First-principles data

Au5Ag, (110) film, about 8 Å thick ({210} on the underlying cubic axes), with Pd for the outermost Au by r²SCAN => density of states within about 0.2 eV of the Fermi energy 0.329 states/eV per atom
face-centered cubic gold(111) surface, thickness t = 18.8 Å by PBEsol => γ_surf 1.02 J m-2 [experimental value: Au (Fm-3m): mean surface energy = 1.35 J/m² (solid-vapor interface)]
TiTaRu2(110) surface [P4/mmm], thickness t = 6.5 Å by r²SCAN => work function φ 4.63 eV
Fe (iron) [Fm-3m], point defect Ni_Fe, 1 out of 27 by PBEsol (remark: doubtful) => substitutional energy 0.10 eV
α-platinum(IV) oxide [P-3m1], sheet, 2L by r2SCAN+D3(BJ) => computed E_gap 1.82 eV [experimental value: PtO2 (P-3m1): band gap = 1.3 eV (film, optical)]
HfTiO4 (hafnium titanate) [P21], point defect V_Hf^{×}, relative to the pure elements, supercell of 24 atoms by PBE (remark: doubtful: it includes the strain energy of another functional's geometry) => ΔEf 15.90 eV
K2PtC2 [P-3m1] by TPSS => computed direct band gap 1.014 eV
TaNbSe8 [P422] by SevenNet-0 (machine-learned potential) => volume 23.5 Å³ per atom
LiSc2Ga2(100) surface [P4/mbm], thickness t = 6.9 Å by PBE => γ_surf 1.36 J m-2
In2GaAlSb3As [Pmm2] by LDA => Voigt–Reuss–Hill shear modulus 26.34 GPa, Hill-averaged Young's modulus 67.79 GPa, maximum zone-centre vibrational frequency of the computational cell 308.1 cm-1, ΔE_mix vs. Pmm2 In2GaAlSb4 and Pmm2 In2GaAlAs4 24.43 meV per atom, Poisson's ratio (Hill) 0.287, HV (empirical estimate) 3.977 GPa
Sn3GeSi2N8 [Pm], point defect Li_i^{×}, relative to the pure elements, supercell of 28 atoms by PET-OMat-S (machine-learned potential) => ΔEf -1.37 eV
LiMoC2(11-20) surface [R-3m], thickness t = 4.6 Å by LDA (remark: doubtful: it includes the strain energy of another functional's geometry) => γ_surf 1.93 J m-2
SiO2 (silicon dioxide) [P-1], point defect Ga_Si (site 1 of 2), 1 out of 12 by PBE => M_tot per cell 1 μ_B, largest local magnetic moment (spin contribution) 0.161 μ_B
anatase TiO2 [I41/amd], N substituting for O, under +2.4% of biaxial strain in the (001) plane, 25% N by PBE => unit-cell parameter a 3.894 Å, c-axis lattice parameter 9.498 Å, average distance from the dopant site to its 3 nearest neighbors 1.992 Å, lattice volume change on a per-atom basis 1.151 %
Li3Cd(110) surface [Fm-3m], thickness t = 11.6 Å by PBE => computed E_gap 0.00 eV
CrVO4-type PVO4 by HSEsol (remark: not the ground state) => net magnetic moment μ 0.33 Bohr magnetons per atom